Simulation summary

Experiment gives Os (P63/mmc) a bulk modulus of 373 GPa (polycrystal, 298 K). According to PET-OMat-S (machine-learned potential), hexagonal close-packed Os has an incompressibility of 384 GPa.
At the DFT-PBE level, AuCu3-type ScIn<sub>3</sub> (space group No. 221) shows an incompressibility of 58 GPa.
According to SevenNet-0 (machine-learned potential), ordered Ba<sub>0.5</sub>Sr<sub>0.5</sub>RuO<sub>3</sub> (space group No. 123) has an incompressibility of 142 GPa.
At the PET-OMat-S (machine-learned potential) level, TiAgAl<sub>2</sub> (space group No. 225) shows an incompressibility of 98 GPa.
At the DFT-PBEsol level, NaCrS<sub>2</sub> (space group No. 164) shows an incompressibility of 66 GPa.
As measured, Ta (Im-3m) has a bulk modulus of 196 GPa (single crystal, 298 K, ultrasonic pulse superposition). According to PET-OMat-S (machine-learned potential), body-centered cubic Ta has an incompressibility of 187 GPa.
As measured, ThOS (P4/nmm) has a bulk modulus of 201 GPa. According to SevenNet-l3i5 (machine-learned potential), ThOS (space group No. 129) has an incompressibility of 127 GPa.
According to DFT-PBEsol, PdZnPb2O6 (space group R3) has an incompressibility of 111 GPa.